DFT results

Formula	Space group	System	Theory	Result	measured
tellurium-I	-	-	PBE	a-axis length 4.516 Å; lattice parameter c 5.954 Å; density 6.044 g/cm³; average distance from each atom to its closest neighbor 2.891 Å; minimum atomic pair distance r_min 2.891 Å	a = 4.457, c = 5.927 Å (hexagonal), density 6.2 g/cm³ (A8, 293 K)
Cu4PtCo2	R3m	ε_biaxial = -3.6%, strain plane (0001)	PBEsol	a-axis length 2.485 Å; lattice parameter c 44.41 Å	-
Al8CuRh2Co	Cmmm	-	PBE	a-axis length 5.457 Å; unit-cell parameter b 8.501 Å; lattice parameter c 8.476 Å; density 4.596 g/cm³; average distance from each atom to its closest neighbor 2.500 Å; mean interatomic distance between rhodium and its 10 nearest neighbouring atoms 2.571 Å	-
RhIr3O8	P2/m	-	PBE	a-axis length 4.533 Å; unit-cell parameter b 3.163 Å; lattice parameter c 9.057 Å	-
NiPtSi2	Pmn21	Fe_{Ni} center, 25% Fe doping	PBE	a-axis length 3.477 Å; unit-cell parameter b 5.367 Å; lattice parameter c 5.913 Å; ⟨d_NN⟩ (dopant site, 10-fold coordination) 2.567 Å; change in average atomic volume -0.662 %	-
CoMnP	Pnma	B_{P} center, 25% B doping	PBEsol	a-axis length 5.609 Å; unit-cell parameter b 3.386 Å; lattice parameter c 6.524 Å; ⟨d_NN⟩ (dopant site, 9-fold coordination) 2.230 Å; change in average atomic volume -4.557 %	-
CoFe3B4	Pm	P_{B} center (site 3 of 4), 6.25% P doping	PBE	a-axis length 3.983 Å; unit-cell parameter b 3.009 Å; lattice parameter c 5.402 Å; ⟨d_NN⟩ (dopant site, 2-fold coordination) 1.982 Å; change in average atomic volume 2.253 %	-
ordered W0.5Mo0.5Se2	P-3m1	As_{Se} center (site 1 of 4), 1 in every 24 substituted	PBE+D3(BJ)	a-axis length 3.284 Å; lattice parameter c 25.32 Å; ⟨d_NN⟩ (dopant site, 3-fold coordination) 2.537 Å; change in average atomic volume -0.485 %	-
TaZr2C3	P-3m1	-	r2SCAN	a-axis length 3.265 Å; lattice parameter c 8.031 Å	-
rhombohedral BFO	R3c	-	PBE	a-axis length 5.622 Å; lattice parameter c 14.04 Å	a = 5.58, c = 13.857 Å (powder X-ray diffraction)
Nb4TaTiN6	P3m1	C_{N} center (site 1 of 6), 5.56% C doping	r2SCAN	a-axis length 2.950 Å; lattice parameter c 17.07 Å; ⟨d_NN⟩ (dopant site, 6-fold coordination) 2.196 Å; change in average atomic volume 0.396 %	-
LaH3	Fm-3m	-	PBE	a-axis length 5.563 Å; density 5.476 g/cm³; average distance from each atom to its closest neighbor 2.409 Å; minimum atomic pair distance r_min 2.409 Å	a = 5.6 Å (BiF3 type (D03)), density 5.36 g/cm³ (cubic, 298 K)